Calculations on orthorhombic selenium(IV) fluoride (SeF₄) in #19 with HSE06@PBE yield a theoretical E_gap of 5.6 eV.

Calculations on tetragonal CuSnO₂ in #99 with vdW-DF (remark: doubtful: it relaxed to a cell whose proportions differ from the given one's by over 8%) yield a theoretical E_gap of 0.0 eV.

As measured, unstrained CsCdBr3 (P63/mmc) has an optical gap of 4.1 eV (experimental value quoted from earlier work). With PBE0, we obtain for hexagonal cesium cadmium tribromide (-0.5% uniaxial strain along [0001]) a theoretical E_gap of 4.7 eV.

Calculations on orthorhombic LaY₃N₄ in #65 with r2SCAN0 yield a theoretical E_gap of 2.0 eV.

Experimentally, unstrained LuN (rock-salt, Fm-3m) has a band gap of 1.6 eV. Calculations on rock-salt lutetium(III) nitride (+1.6% biaxial strain in the (001) plane) with WC yield a theoretical E_gap of 0.0 eV.

With PBEsol, we obtain for orthorhombic HfTiGe₂ in #51 (-3.6% uniaxial strain along [001]) a theoretical E_gap of 0.0 eV.

Calculations on hexagonal InGaS₂ in #186 (on the lattice of InGaSe2) with PBE+D3(BJ) yield a theoretical E_gap of 0.5 eV.

Calculations on HfSSe in P3m1 (+3% shear strain between [0001] and [1-100]) with GW (G0W0 from LDA) yield a theoretical E_gap of 1.1 eV.

Calculations on monoclinic Y₂GeHfO₇ in #8 with LDA yield a theoretical E_gap of 4.1 eV.

Calculations on orthorhombic FeTaSe₄ in #65 with PBE (remark: not the ground state) yield a theoretical E_gap of 0.0 eV.

Calculations on monoclinic TaNb₅N₆ in #12 (+2% biaxial strain in the (001) plane, other dimensions held) with optB88-vdW yield a theoretical E_gap of 0.0 eV.

Calculations on trigonal Cd₇ZnS₈ in #156 (-0.8% biaxial strain in the (11-20) plane) with PW91 yield a theoretical E_gap of 1.3 eV.